Sc2In2AlN5 (I4mm) / DFT-PBE / E_f -0.78 eV atom⁻¹
FeB-type HfSi / DFT-PBE / mean atomic volume 17.1 A^3/atom; vs experiment: volume 16.97 Å³/atom (diffraction)
ordered Hf0.5Ti0.5O2 (P-4m2) / DFT-PBE / D_calc 7.515 g cm⁻³ / nearest-neighbor distance averaged over all atoms 1.985 Å / unit cell dimension a 3.501 Å / cell length c 5.234 Å / ⟨d_NN⟩ (O site, 2-fold coordination) 1.985 Å; vs experiment: Hf0.5Ti0.5O2 (Pbcn): density 7.21 g/cm³
Zr2TiN3 (P21/m), +2% biaxial strain in the (010) plane / SevenNet-0 (machine-learned potential) / mean atomic volume 11.7 A^3/atom
BHfN2Cl (I-4m2) / PET-MAD-S 1.6 (machine-learned potential) / stiffness matrix element C11 156.2 GPa / stiffness matrix element C12 156.0 GPa / stiffness matrix element C13 101.2 GPa / stiffness matrix element C33 333.2 GPa / stiffness matrix element C44 11.89 GPa
2H-CrSe2, -1% biaxial strain in the (0001) plane / GW (G0W0 from PBE) / calculated minimum direct energy gap 1.032 eV; vs experiment: CrSe2 (1H (trigonal prismatic) monolayer, P63/mmc): band gap 0.75 eV (monolayer, film, nanostructure, scanning tunneling spectroscopy)
Ba2Ni2VF12 (P-1) / PBE+U / unit cell dimension a 5.371 Å / b 7.148 Å / cell length c 7.480 Å
Cs2InAlCl6 (Fm-3m), on the lattice of Cs2InAlBr6 / DFT (LDA) / stiffness matrix element C11 22.82 GPa / stiffness matrix element C12 4.56 GPa / stiffness matrix element C44 0.28 GPa
Pb2FeTeO6 (Fm-3m) / DFT-PBEsol / E_f -1.15 eV atom⁻¹
ordered In0.5Sc0.5N (P3m1) / DFT-PBEsol / unit cell dimension a 3.536 Å / cell length c 5.461 Å / D_calc 5.274 g cm⁻³ / nearest-neighbor distance averaged over all atoms 2.111 Å / shortest distance between indium and a neighbouring atom 2.149 Å
ScInTe3, sheet / hybrid DFT (HSE06) (remark: doubtful) / VBM depth below vacuum 4.64 eV
B1 LiCl / hybrid DFT (HSE06) / calculated minimum direct energy gap 7.542 eV; vs experiment: band gap 9.4 eV